Computed values

monoclinic ordered CuAlTe1.5S0.5 [C2]
functional: HSE06 hybrid DFT
theoretical minimum direct band gap: 2.10 eV
theoretical energy gap including spin-orbit interaction: 1.98 eV
theoretical density: 4.92 g/cm3
ΔE vs. competing phases: 33 meV/atom

monoclinic Bi2Ba3Se6 [C2/m]
functional: HSE06 hybrid DFT
theoretical minimum direct band gap: 1.30 eV
theoretical energy gap including spin-orbit interaction: 0.89 eV

trigonal Mg2SrSb2 [P-3m1]
functional: HSE06 hybrid DFT
theoretical minimum direct band gap: 2.18 eV
theoretical energy gap including spin-orbit interaction: 1.28 eV

MoMn2P12 [C2/c]
functional: HSE06 hybrid DFT
theoretical minimum direct band gap: 1.15 eV
theoretical energy gap including spin-orbit interaction: 0.75 eV

orthorhombic S8O [Pca21]
functional: r2SCAN meta-GGA
theoretical minimum direct band gap: 2.65 eV

BiGeTe3 [R-3]
functional: HSE06 hybrid DFT
theoretical minimum direct band gap: 0.60 eV
theoretical energy gap including spin-orbit interaction: 0.07 eV

orthorhombic ordered BiSI0.5Cl0.5 [Pmm2]
functional: HSE06 hybrid DFT
theoretical minimum direct band gap: 2.13 eV

tetragonal CuNaO [I4/mmm]
functional: HSE06 hybrid DFT
theoretical minimum direct band gap: 2.75 eV
theoretical density: 3.71 g/cm3
ΔE vs. competing phases: -80 meV/atom

cubic NbInSrBaO6 [F-43m]
functional: HSE06 hybrid DFT
theoretical minimum direct band gap: 5.26 eV
theoretical energy gap including spin-orbit interaction: 5.21 eV

bixbyite In2O3
functional: HSE06 hybrid DFT
theoretical minimum direct band gap: 2.63 eV
theoretical density: 7.07 g/cm3
ΔE vs. competing phases: -533 meV/atom
measured: band gap 2.8 eV (cubic), density 7.179 g/cm³ (D5_3)

cubic SnRu [P213]
functional: HSE06 hybrid DFT
theoretical minimum direct band gap: 0.54 eV
theoretical energy gap including spin-orbit interaction: 0.34 eV

delafossite RhCuO2
functional: HSE06 hybrid DFT
theoretical minimum direct band gap: 3.01 eV
theoretical energy gap including spin-orbit interaction: 2.27 eV
measured: band gap 1.9 eV (3-layer polytype, powder, absorption edge in diffuse reflectance)

monoclinic Na4GaTiGe2O12P [Cc]
functional: r2SCAN meta-GGA
theoretical minimum direct band gap: 3.34 eV

monoclinic Al2K7Sb5 [P21/m]
functional: HSE06 hybrid DFT
theoretical minimum direct band gap: 1.37 eV

orthorhombic K2AsP2 [Fddd]
functional: HSE06 hybrid DFT
theoretical minimum direct band gap: 1.48 eV

tetragonal ULi3O4 [I4/mmm]
functional: HSE06 hybrid DFT
theoretical minimum direct band gap: 3.66 eV